Computed values

compound, symmetry, system, functional, remark, result, expt.
MgNi2In4, No. 166, "(10-11) surface, 7.4 Å thick film", HSE12s, -, calculated band gap 0.00 eV, -
BaNiZnAs2, No. 119, "(100) surface, 6.1 Å thick film", DFT (PBEsol), -, surface energy γ 0.86 J m⁻², -
Mo6Ag, Fmmm, "(010) surface, 8.8 Å film", DFT (r2SCAN), -, mean density of states in a window of roughly ±0.2 eV centred on EF 0.857 states/eV per atom, -
Ti5GeSi2, No. 40, -, optB88-vdW, -, mean density of states in a window of roughly ±0.4 eV centred on EF 0.731 states/eV per atom, -
CoAu5Sn2, No. 6, -, DFT (PBEsol), -, ρ 14.48 g/cc; nearest-neighbor distance averaged over all atoms 2.657 angstrom; mean bond length at the Sn site for 12-fold coordination 3.077 angstrom, -
Sc3MnNi2, No. 123, "(110) surface, 8.8 Å thick film", hybrid DFT (HSE06), -, work function φ 3.50 eV, -
YAg2In, Fm-3m, "(110) surface, 7.3 Å film", DFT (PBEsol), -, calculated band gap 0.00 eV, -
BaPdO3, No. 186, "(10-10) surface, 14.7 Å thick film", HISS, -, ionization potential 5.70 eV, -
rocksalt SrO, No. 225, "Ti(Sr), 1-in-16 replacement", DFT (PBEsol), -, length of lattice vector a 5.073 angstrom; mean distance between the dopant and its 6 nearest neighbours 2.272 angstrom; per-atom volume change ΔV/V0 -3.537 %, -
LuHCl, -, "neutral Cl vacancy in a sheet, 24-atom cell, from the pure elements", vdW-DF2, doubtful: it includes the strain energy of another functional's geometry, formation energy 3.93 eV, -
Tl2Se3, C2/c, "(010) surface, 6.3 Å film", DFT (r2SCAN), -, ionization potential 4.66 eV, -
MgCdTe2, Pmm2, "Bi substituting for Te (site 6 of 6), 8.33% Bi", PBE0, "doubtful: differences from other cells or methods may come from unequal k-meshes, smearings or other settings", total magnetic moment per cell 0.998 μB; maximum spin magnetic moment on a single atom 0.321 μB, -
Ba3W2O9, No. 167, -, DFT (r2SCAN), -, formation enthalpy -2.94 eV per atom, -
hexagonal GaTe, P63/mmc, "Si substituting for Te, 25% Si", HSE06+D3(BJ), -, calculated largest gap near EF 0.339 eV; calculated energy separation between the highest filled and lowest empty states 0.339 eV, "GaTe (P63/mmc): smallest direct gap = 1.45 eV (film, optical transmission)"
Sn2Ge3STe4, Cm, "Ga substituting for Ge (6-fold site), 1 in 9", DFT (r2SCAN), -, ΔE_sub -0.11 eV, -
GaAlNAs, No. 8, "Al(As)^{0} (next to 1 Al and 3 Ga), 36-atom supercell, referenced to the pure elements", hybrid DFT (HSE06), doubtful: it includes the strain energy of another functional's geometry, formation energy 2.16 eV, -
MnAlTe4, No. 10, -, mBEEF, doubtful: it includes the strain energy of another functional's geometry, formation enthalpy -0.31 eV per atom, -
Cd3STe2, P3m1, -, DFT (PBEsol), -, calculated energy separation between the highest filled and lowest empty states 0.091 eV, -
Nb2CP, No. 194, "As(P), with 25% arsenic", DFT (r2SCAN), -, mean density of states in a window of roughly ±0.4 eV centred on EF 0.335 states/eV per atom, -
Zr3GaSe, Cmcm, -, DFT (PBEsol), -, formation enthalpy -0.78 eV per atom, -
Ba2CdAsBi, No. 36, "(110) surface, 4.6 Å thick film", DFT (r2SCAN), -, calculated band gap 1.06 eV, -
BiSeBr, -, "As substituting for Se in a sheet, 1 in 12", DFT (PBEsol), doubtful, ionization potential 5.96 eV, -
YInSe2, R-3m, "neutral Se vacancy, 28-atom cell, from the pure elements", vdW-DF2, doubtful: it includes the strain energy of another functional's geometry, formation energy 3.89 eV, -
TcCl3, R-3m, "Ru substituting for Tc, 1 in 6", DFT (LDA), doubtful, calculated largest gap near EF 0.324 eV, -